HSE06@PBE run on Ga2SeS (space group P6_3mc), +0.75% (0001) biaxial strain finished: theoretical minimum direct band gap = 1.806 eV
LDA run on Mg5STe4 (space group R3m) finished: cell volume per atom = 31 Å³/atom
LDA run on zinc-blende HgSe (space group F-43m) finished: cell volume per atom = 28 Å³/atom [experimental value: volume 28.07 Å³/atom (diffraction)]
PBEsol run on ZrTiN2O (space group Cm), at 5 GPa finished: directional harmonic mean hole mass ⟨1/mh*⟩⁻¹ = 0.842 m₀
PBE run on SnSi5C6 (space group P3m1), +2.4% (0001) biaxial strain finished: effective mass of electrons = 0.40 m₀
PBE run on germanium(II) sulfide, nanosheet finished: EA = 3.3 eV
PBEsol run on CsCl-type YRh, uniaxial strain ∥ [001]: -2.25% finished: frequency of the lowest Γ-point optical mode (negative values denote imaginary frequencies) = 144.9 1/cm
PBEsol run on B1 gadolinium monoarsenide finished: density of states N(E) averaged over approximately EF ± 0.2 eV = 0.105 states/eV per atom, degree of spin polarisation around EF = 34.69 %, maximum local spin moment = 6.796 μB